First-principles data

[PET-MAD-S 1.6 (machine-learned potential)] AlB4Sb5 (R3m): heat of formation = 0.30 eV atom⁻¹
[DFT-LDA] Mn4Bi3As (P-6m2), constrained to the Mn4Sb3As lattice: magnetization M = 1.65 μB/atom
[rev-vdW-DF2] SnGeBi2Te5 (R3m), -1.2% (0001) biaxial strain: average volume per atom = 32.6 Å³ per atom
[DFT-LDA] Al3PAs2 (I-4m2), +1.5% uniaxial strain along [100]: average volume per atom = 21.8 Å³ per atom
[HSE] cubic GeTe (Fm-3m) (remark: doubtful: the step to a band edge, which was taken from another method's bands, may not hold here): calculated energy gap = 0.34 eV; vs experiment: GeTe (amorphous): optical gap 0.7 eV (298 K, Tauc extrapolation, optical absorption)
[GGA-PBEsol] PbTeO3 (P21/m), -1% axial strain in the [010] direction: reciprocal of the direction-averaged inverse hole effective mass = 1.141 m_0
[SCAN] ZrO2 (P21/c), constrained to the TiO2 lattice: calculated minimum direct band gap = 4.740 eV; vs experiment: unstrained ZrO2 (monoclinic, P21/c): smallest direct gap 5.3 eV (electron energy loss spectroscopy)
[PET-OMat-S (machine-learned potential)] MgSiP2 (P3m1): lowest optical phonon frequency at Γ (imaginary shown as negative) = 91.33 cm^-1
[PBEsol+U] SrCrO2 (P4/mmm): calculated energy gap = 0.77 eV
[GGA-PBEsol] SrPbZr2O6 (I-42m), -3% biaxial strain in the (001) plane (remark: doubtful): reciprocal of the direction-averaged inverse hole effective mass = 1.087 m_0
[DFT-LDA] TaNbAs2 (Imm2): heat of formation = -0.70 eV atom⁻¹
[mBJ] GeSiO4 (P-3m1): calculated energy gap = 6.26 eV
[GGA-PBEsol] WMoO4 (P-6m2): electron band mass = 0.62 m_0
[HSE06@PBE] WMo3S8 (Pmm2), +1.5% biaxial strain parallel to (010), zero out-of-plane strain: calculated energy gap = 1.18 eV
[PET-OMat-S (machine-learned potential)] alpha-Sn: average volume per atom = 36.8 Å³ per atom; vs experiment: volume 34.19 Å³/atom (diffraction)
[rev-vdW-DF2] InAlPSb (P3m1), -3% biaxial strain parallel to (11-20), zero out-of-plane strain: calculated energy gap = 0.00 eV